Compound & Space group & Case & Method & Remark & Result & measured \\
\hline
Ir & - & shear strain of +2.25% between the [001] and [110] directions & r2SCAN & - & resistivity ρ at 300 K 5 μΩ·cm & unstrained Ir (fcc, Fm-3m): resistivity 5.3 μΩ cm (273 K) \\
zinc-blende BP & - & external pressure of 5 GPa & PET-MAD-S 1.6 (machine-learned potential) & - & cell volume per atom 11 Å³ per atom & BP (F-43m) at ambient pressure: volume 11.77 Å³/atom (diffraction) \\
L12 Ni$_{3}$Ge & - & uniaxially strained by +0.8% along [111] & LDA & doubtful & electronic DOS in a window of about ±0.2 eV centered on the Fermi energy 0.467 states/eV per atom & - \\
Pt & - & - & GFN1-xTB (tight binding) & - & elastic stiffness c11 197.8 GPa; elastic stiffness c12 192.5 GPa; elastic stiffness c44 -33.41 GPa & C11 347 GPa (cubic, single crystal, 298 K), C12 250.7 GPa (cubic, single crystal), C44 76.5 GPa (fcc) \\
tetragonal CdPbS$_{2}$ & No. 115 & in the unit cell of CdHgS$_{2}$ & MS2 & - & effective mass of electrons 0.45 m₀ & - \\
hexagonal La$_{2}$O$_{3}$ & No. 164 & uniaxially strained by -2.4% along [0001] & PET-MAD-S 1.6 (machine-learned potential) & - & cell volume per atom 16 Å³ per atom & unstrained La2O3 (Ia-3): volume 18.62 Å³/atom (diffraction) \\
tetragonal TiHfCP & No. 123 & - & PBEsol & - & density 8.010 g cm⁻³; mean nearest-neighbour distance 2.340 angstrom; cell length a 3.454 angstrom; c 4.680 angstrom; mean bond length between the P site and its 6 nearest neighbours 2.408 angstrom & - \\
CrB-type NbB & - & shear strain of +2.25% between the [010] and [001] directions & PBEsol & - & resistivity ρ at 300 K 9 μΩ·cm & unstrained NbB (Cmcm): resistivity 65 μΩ cm \\